Computed values

Al2BP3 [I-4m2], (100) surface, 7.2 Å film; PBEsol; ionization potential: 5.10 eV
GeTiO3, 2D sheet; HSE06; ionization potential: 6.33 eV
MgAl2H8 [P-3m1], 2D sheet, 1 layer; PBE+D3(BJ); ionization potential: 7.82 eV
MgTiO3, (0001)-oriented slab, about 9 Å thick; LDA; ionization potential: 6.33 eV
cubic InN, (110) surface, 8.8 Å film; PBEsol; ionization potential: 5.28 eV
CdInAlS4, neutral vacancy on the sulfur sublattice (VS) (next to 3 Cd and 1 In) in a sheet, 28-atom cell; PBE (remark: doubtful); ionization potential: 4.97 eV
PbSnSeTe [R3m], (11-20) surface, 4.4 Å film; HSEsol; ionization potential: 5.03 eV
InTe [R3m], 2D sheet, 2 layers; HSE06 (remark: doubtful); ionization potential: 5.37 eV
ordered Hf0.5Ti0.5S2 [C2/c], 2D sheet, 1 layer; PBE; ionization potential: 6.26 eV
LiPN2 [I-42d], (110) surface, 4.8 Å film; PBE+D3(BJ); ionization potential: 5.64 eV
ordered Ga0.5Al0.5Sb [P3m1], (11-20) surface, 6.5 Å film; PBE; ionization potential: 4.96 eV
Ga2PAs [P-4m2], (100) surface, 17.7 Å film; LDA; ionization potential: 5.22 eV
LaScAl2O6 [Imm2], (100) surface, 5.3 Å film; r2SCAN (remark: doubtful: the cells may differ in a second way, such as a distortion that only some of them made, so their differences needn't come from the stated change); ionization potential: 5.14 eV
Pb3S2Se [C2/m], (100) surface, 19.3 Å film; PBE; ionization potential: 4.49 eV
ZnZrO3 [R3c], (11-20) surface, 7.9 Å film; PBEsol; ionization potential: 6.49 eV
ordered In0.5Ga0.5As0.5Sb0.5 [R3m], (11-20) surface, 8.5 Å film; r2SCAN+SOC; ionization potential: 4.89 eV
3C-GaP, (110) surface, 9.7 Å film; r2SCAN; ionization potential: 5.56 eV [lab value: ionisation energy 6.01 eV ((110) face)]
MoSe2, 2D sheet; PBE; ionization potential: 5.29 eV
ordered Cd0.2Zn0.8S [R3m], (11-20) surface, 7.7 Å film; PBE; ionization potential: 6.09 eV
WSSe [R3m], sheet, 2 layers; MS2 (remark: doubtful); ionization potential: 5.78 eV
AgAlTe2 [P3m1], (11-20) surface, 6.6 Å film; PBE; ionization potential: 5.13 eV
BiSbSe2Te [C2/m], sheet, 2 layers; optB86b-vdW; ionization potential: 5.42 eV
Al4GeO8 [C2/m], (001) surface, 22.7 Å film; LDA; ionization potential: 6.88 eV
Zn4SSe2Te [P3m1], (11-20) surface, 6.0 Å film; PBEsol; ionization potential: 5.73 eV